First-principles data

According to DFT-LDA, RbMgAsBr3Cl3 [P1] has an enthalpy of formation of -1.47 eV atom⁻¹.

According to HSE, hexagonal Be3N2 (-1.2% biaxial strain in the (0001) plane) has a theoretical E_g^dir of 6.214 eV, an E_strained − E_unstrained of 3.842 meV/atom and an average in-plane normal stress (+ tensile, − compressive) of -7.828 GPa. Experiment gives Be3N2 (Ia-3) a band gap of 3.8 eV (film, ellipsometry).

According to PET-OMAD-S (machine-learned potential), orthorhombic BaCaSi [#62] (remark: without LO-TO splitting) has a highest phonon wavenumber at q = 0 (without LO–TO splitting) of 222 cm⁻¹.

At the WC level, tetragonal Ru2Ni [#139] shows a D(E) averaged from about 0.2 eV below to about 0.2 eV above E_F of 1.221 states/eV per atom and a mean carrier speed at the Fermi energy of 3.718 10⁵ m/s.

According to MS-PBEl, cubic PtAg3 [#221] has a D(E) averaged from about 0.2 eV below to about 0.2 eV above E_F of 0.349 states/eV per atom and a mean carrier speed at the Fermi energy of 8.258 10⁵ m/s.

According to MS2, cubic LiPdGa2 [#225] has a volume per atom of 14.1 Å³ per atom. In the lab, it shows a volume of 13.87 Å³/atom (diffraction).

At the optB88-vdW level, monoclinic Ag2InSnSb2 [#8] shows a volume per atom of 25.6 Å³ per atom.

At the r²SCAN level, hexagonal Pt2B [#194] shows an a-axis lattice constant of 2.926 Å, a lattice constant c of 10.35 Å, a crystallographic density D_x of 17.36 g/cm3, a ⟨d_NN⟩ of 2.184 Å, a shortest bond length from B to its first coordination sphere of 2.184 Å and a maximum distance from B to its first-shell neighbors of 2.184 Å.